Calculated properties

Formula & Space group & Case & Theory & Remark & Result & experiment \\
\hline
orthorhombic indium(I) iodide(010) surface & Cmcm, #63 & d_slab = 12.4 Å & DFT-r2SCAN & - & surface energy γ 0.09 J/m^2 & - \\
hexagonal Hf₂Ti₂AlN₃ & P6₃/mmc, #194 & zirconium at the hafnium position, doped with 25% zirconium & DFT-r2SCAN & doubtful & lattice constant c 24.05 Å; ⟨dNN⟩ (dopant site, 6-fold coordination) 2.282 Å & - \\
tetragonal LiMnAs(100) surface & P4/nmm, #129 & d_slab = 7.6 Å & DFT (LDA) & not the ground state & total magnetic moment per atom 0.69 μ_B/atom & - \\
monoclinic ordered Sn₀.₅Ge₀.₅Se & P2₁/m, #11 & ultrathin sheet, layer count 3 & rev-vdW-DF2 & - & cleavage energy Ecl 0.46 J/m^2 & - \\
trigonal SrZn₂Sb₂(112̄0) surface & P3̄m1, #164 & d_slab = 6.8 Å & DFT-PBEsol & doubtful: it includes the strain energy of another functional's geometry & surface energy γ 0.59 J/m^2 & - \\
orthorhombic TiW & Cmmm, #65 & - & DFT (LDA) & - & length of lattice vector a 3.117 Å; b-axis lattice constant 4.509 Å; lattice constant c 4.348 Å & - \\
WMo & Cmmm & (010) surface, 8.9 Å film & LDA (VWN) & - & density of states within about 0.2 eV of the Fermi energy 0.824 states/eV per atom & - \\
ThCr2Si2-type BaZn₂As₂ & - & tellurium at the arsenic position, 1 out of 10 & DFT-r2SCAN & doubtful & density of states within about 0.4 eV of the Fermi energy 0.114 states/eV per atom & - \\
trigonal Ba₂TiNbS₆(101̄0) surface & P3̄m1, #164 & d_slab = 17.5 Å & DFT-PBEsol & - & surface energy γ 0.29 J/m^2 & - \\
rhombohedral HfTiCO & R3m, #160 & - & DFT-r2SCAN & - & length of lattice vector a 3.151 Å; lattice constant c 15.56 Å & - \\
monoclinic ordered Ti₀.₅Zr₀.₅O₂ & P2₁/c, #14 & - & LAK & - & atomic volume 11.9 Å³ per atom & - \\
trigonal InGaSSe & P3m1, #156 & lead at the gallium position (next to 1 Ga and 3 S), 1 out of 8 & PBE+D3(BJ) & doubtful: the moment doesn't fit the electron count, so bands are partly filled on this k-mesh & calculated gap between the highest occupied and lowest unoccupied levels 0.000 eV & - \\
Co2NiSi6 & P-3m1 & (11-20) surface, 7.5 Å film & DFT-PBEsol & - & work function 5.05 eV & - \\
trigonal tin dioxide(0001) surface & P3₂21, #154 & d_slab = 6.4 Å & DFT-PBEsol & - & calculated lowest direct bandgap 1.493 eV & bulk SnO2 (P42/mnm): band gap = 3.6 eV (300 K, optical) \\
tetragonal CoPdNi & I4mm, #107 & - & PET-OMat-S (machine-learned potential) & - & Voigt–Reuss–Hill shear modulus 81.57 GPa; E_Hill 212.4 GPa; stiffness matrix element C11 316.5 GPa; stiffness matrix element C12 85.11 GPa; stiffness matrix element C13 142.5 GPa; stiffness matrix element C33 234.9 GPa & - \\
trigonal Zr₃S₂Se₄ & P3̄m1, #164 & - & GFN1-xTB (tight binding) & doubtful: it relaxed to a cell whose proportions differ from the given one's by over 8% & calculated gap between the highest occupied and lowest unoccupied levels 0.091 eV & - \\
Fe₃Ni₂ & - & thin (110)-oriented layer, ~8 Å slab cut parallel to {321} of the cubic parent structure, with Mn occupying the outermost Fe sites & DFT-PBEsol & - & total magnetic moment per atom 2.09 μ_B/atom & - \\
tetragonal Sr₂SnTiO₆ & P4/mmm, #123 & - & DFT-PBEsol & - & atomic volume 12.6 Å³ per atom & - \\
rhombohedral Hf₂Ti₂C₃N & R3m, #160 & neutral carbon-site vacancy (site 3 of 3), relative to the pure elements, supercell of 32 atoms & PET-OMat-S (machine-learned potential) & - & formation energy E_f 1.43 eV & - \\
tetragonal In₆AsSb₅ & P4̄m2, #115 & - & DFT-PBE & - & length of lattice vector a 4.660 Å; lattice constant c 19.56 Å & - \\
monoclinic GaAl₅P₆ & Cm, #8 & neutral aluminum-site vacancy (site 3 of 5), relative to the pure elements, supercell of 36 atoms & SevenNet-0 (machine-learned potential) & - & formation energy E_f 3.26 eV & - \\
δ′-dititanium nitride(001) surface & - & d_slab = 4.4 Å & DFT-PBE & - & work function 3.31 eV & - \\
tetragonal ordered Sn₀.₅Ge₀.₅S₂ & I4₁/a, #88 & - & r²SCAN+D3(BJ) & - & atomic volume 24.1 Å³ per atom & - \\
Cd4ZnTe5 & R3m & - & DFT-PBEsol & - & lowest q = 0 optical phonon frequency ν_opt (minus sign if imaginary) 20.54 cm-1 & - \\